First-principles data

alpha-MnS (Fm-3m) (+1.2% biaxial strain in the (001) plane) was studied in rev-vdW-DF2 (remark: not the ground state), where its theoretical energy band gap equals 0.00 eV.

PtS2 (P-3m1, no. 164) was studied in rev-vdW-DF2, where its mean atomic volume equals 18.2 Å3/atom. In experiments on it, the volume is 18.26 Å³/atom (diffraction).

Hf3Si3N8 (C2, no. 5) was studied in MACE-MPA-0 (machine-learned potential), where its GH equals 55.85 GPa, its Hill Young's modulus EH equals 150.7 GPa, its Poisson's ratio from the Hill-averaged bulk and shear moduli equals 0.349, its longitudinal sound speed in the polycrystalline material equals 5.729 km/s, its aggregate shear-wave velocity VS equals 2.756 km/s and its θD^el equals 405.1 K.

Within PBE+D3(BJ), Ge2CO2 (I-4m2, no. 119) (under biaxial strain of -3% in the (001) plane) is found to have a frequency of the lowest Γ-point optical mode (negative values denote imaginary frequencies) of 165.3 1/cm, a direction-averaged optical dielectric constant of 4.694 and a zero-frequency electronic refractive index (directional average) of 2.167.

AuCs (Pm-3m, no. 221) (-2.25% axial strain in the [111] direction) was studied in DFT-HSE06, where its theoretical Eg^dir equals 1.175 eV.

Si3CO8 (C2, no. 5) (under biaxial strain of -1.5% in the (001) plane) was studied in DFT-PBEsol, where its longest O–neighbour distance in the first coordination sphere equals 1.623 angstrom and its perpendicular strain ε⊥ along the (001) normal equals 0.286 %.

Within DFT-PBE, ordered GeS0.5Se0.5 (R-3m, no. 166) is found to have a mean atomic volume of 21.3 Å3/atom.

Within vdW-DF-C09, B3AlP2As2 (Cm, no. 8) is found to have a mean atomic volume of 15.0 Å3/atom.

Fe2OF3 (Cmcm, no. 63) was studied in SCAN (remark: not the ground state), where its theoretical energy band gap equals 0.00 eV.

Within DFT-PBEsol, Cr2CN (R-3m, no. 166) (FM) (remark: doubtful: it includes the strain energy of another functional's geometry) is found to have a formation energy of -0.20 eV/atom.

ordered In0.5Ga0.5Se0.25Te0.75 (Fmm2, no. 42) was studied in DFT-PBE, where its mean atomic volume equals 30.6 Å3/atom.

Within DFT-r2SCAN, marcasite-type RuP2 (Pnnm, no. 58) is found to have an a-axis lattice constant of 5.111 angstrom, a length of lattice vector b of 5.899 angstrom, a unit-cell parameter c of 2.897 angstrom, a crystallographic density Dx of 6.199 g cm⁻³, an avg. NN distance rNN of 2.272 angstrom and a minimum distance from Ru to its nearest neighbors of 2.356 angstrom. Measurements on it find a = 5.117, b = 5.891, c = 2.871 Å (diffraction, on the paper's own axes) and a density of 6.26 g/cm³ (loellingite, 298 K).